With r2SCAN+U+rVV10, we obtain for Au3Cl6Fe (P-31m, No. 162) a largest local moment of 3.94 μ_B, a magnetisation μ0M of 0.00 T and an E(lowest non-FM order) − E(FM) of -26 meV per magnetic atom.
With r2SCAN+rVV10, we obtain for MoReCl7 (C2/m) a total magnetic moment per atom of 0.00 μ_B/atom.
Calculations on KSe (P-62m) with hybrid DFT (HSE06) yield a theoretical band gap Eg of 1.68 eV.
With r2SCAN+U, we obtain for manganese metavanadate (C2/m, No. 12) a largest local moment of 4.03 μ_B, a magnetisation μ0M of 0.00 T and an E(lowest non-FM order) − E(FM) of -21 meV per magnetic atom.
With r2SCAN+U, we obtain for Cl2F4K3Ti (P4/mmm, No. 123) a largest local moment of 0.70 μ_B, a magnetisation μ0M of 0.00 T and an E(lowest non-FM order) − E(FM) of -31 meV per magnetic atom.
Calculations on CuF6V (P4/mmm, No. 123) with r2SCAN+U yield a total magnetic moment per atom of 0.00 μ_B/atom.
With r2SCAN+rVV10, we obtain for cubic rubidium germanium iodide a theoretical band gap Eg of 0.38 eV.
Calculations on CsNiF4 (P4/mmm) with r2SCAN+U yield a theoretical band gap Eg of 1.21 eV.
Calculations on ordered Cs0.5Li0.5Br (P4/nmm, No. 129) with r2SCAN+rVV10 yield a ρ_calc of 3.85 g/cm3, a decomposition energy ΔEd (compound minus competing phases) of 1 meV per atom and a cohesive energy of the solid of 3.24 eV/atom.
Calculations on Li2Si4O9 (C2) with DFT (r2SCAN) yield an enthalpy of formation of -2.85 eV/atom.
With hybrid DFT (HSE06), we obtain for Cs2SnAs2 (Ibam) a theoretical minimum direct band gap of 1.87 eV, a ρ_calc of 4.36 g/cm3 and a decomposition energy ΔEd (compound minus competing phases) of -68 meV per atom.
With r2SCAN+rVV10, we obtain for C4Cl4 (P-1, No. 2) an enthalpy of formation of 0.22 eV/atom. Experimentally, C6Cl6 (P21/c) has a formation enthalpy of -127.6 kJ/mol, or -0.1102 eV/atom (298 K, quoted from CRC Handbook).
Calculations on Ba2B7O8N3 (C2) with PBEsol, at 300 K with vibrations yield a PBEsol volume at 300 K including vibrational effects of 12.74 Å3/atom.
Calculations on Ag2O4Sr (I41/a, No. 88) with DFT (r2SCAN) yield a ρ_calc of 6.34 g/cm3, a decomposition energy ΔEd (compound minus competing phases) of -68 meV per atom and a cohesive energy of the solid of 3.80 eV/atom.
Calculations on MgP2Zn2 (P-3m1, No. 164) with DFT (r2SCAN) yield a ρ_calc of 4.17 g/cm3, a decomposition energy ΔEd (compound minus competing phases) of -28 meV per atom and a cohesive energy of the solid of 2.77 eV/atom.
Calculations on Co2H6LiNb (Fm-3m, No. 225) with DFT (r2SCAN) yield a bulk modulus B of 153 GPa.